BaS2 in #15 by GGA-PBEsol (remark: without LO-TO splitting) -> highest phonon wavenumber at q = 0 (without LO–TO splitting) 453 cm^-1 [observed: BaS2 (C2/c): highest zone-centre phonon 474 cm⁻¹ (nanostructure, Raman)]
SnSiO4 in P-3m1 by SevenNet-0 (machine-learned potential) (remark: without LO-TO splitting) -> highest phonon wavenumber at q = 0 (without LO–TO splitting) 1128 cm^-1
WZ AlAs by GGA-PBE (remark: without LO-TO splitting) -> highest phonon wavenumber at q = 0 (without LO–TO splitting) 349 cm^-1 [observed: AlAs (zinc blende, F-43m): highest zone-centre phonon 363 cm⁻¹ (Raman)]
Fe2Co3Pd3 in #115 by EAM (force field) (remark: without LO-TO splitting) -> highest phonon wavenumber at q = 0 (without LO–TO splitting) 259 cm^-1
ordered Hf0.25Ti0.75O2 in #121 by GGA-PBEsol (remark: without LO-TO splitting) -> highest phonon wavenumber at q = 0 (without LO–TO splitting) 789 cm^-1
GeSe, free-standing 2D crystal, +2.25% uniaxial strain along a shortest lattice vector by LDA (remark: without LO-TO splitting) -> highest phonon wavenumber at q = 0 (without LO–TO splitting) 240 cm^-1
W2MoO9 in #164 by MACE-MPA-0 (machine-learned potential) (remark: without LO-TO splitting) -> highest phonon wavenumber at q = 0 (without LO–TO splitting) 998 cm^-1
ordered W0.5Mo0.5SSe in #6, -4.5% biaxial strain in the (001) plane by PBE+D3(BJ) (remark: without LO-TO splitting) -> highest phonon wavenumber at q = 0 (without LO–TO splitting) 446 cm^-1
ordered Sn0.25Si0.75 in #115, +1.5% uniaxial strain along [110] by PET-OMat-S (machine-learned potential) (remark: without LO-TO splitting) -> highest phonon wavenumber at q = 0 (without LO–TO splitting) 442 cm^-1
rock-salt GaAs in Fm-3m by LDA (remark: without LO-TO splitting) -> highest phonon wavenumber at q = 0 (without LO–TO splitting) 128 cm^-1 [observed: GaAs (F-43m): highest zone-centre phonon 268.2 cm⁻¹ (far-infrared ellipsometry)]
HfSiC2 in P63mc by PET-OMat-S+D3(BJ) (machine-learned potential) (remark: without LO-TO splitting) -> highest phonon wavenumber at q = 0 (without LO–TO splitting) 844 cm^-1
ordered Hg0.5Cd0.5Se0.5Te0.5 in #156, on the lattice of HgZnSeTe by GGA-PBEsol (remark: without LO-TO splitting) -> highest phonon wavenumber at q = 0 (without LO–TO splitting) 195 cm^-1
Hf2GeO6 in P-3m1 by MACE-MPA-0 (machine-learned potential) (remark: without LO-TO splitting) -> highest phonon wavenumber at q = 0 (without LO–TO splitting) 594 cm^-1
CoIrPAs in Pmm2 by MACE-MPA-0 (machine-learned potential) (remark: without LO-TO splitting) -> highest phonon wavenumber at q = 0 (without LO–TO splitting) 338 cm^-1
ordered GeS0.5Se0.5, free-standing 2D crystal, +1% biaxial strain in its plane by WC (remark: without LO-TO splitting) -> highest phonon wavenumber at q = 0 (without LO–TO splitting) 311 cm^-1
ZrMoN2 in #187, +0.5% biaxial strain in the (0001) plane by vdW-DF-cx (remark: without LO-TO splitting) -> highest phonon wavenumber at q = 0 (without LO–TO splitting) 605 cm^-1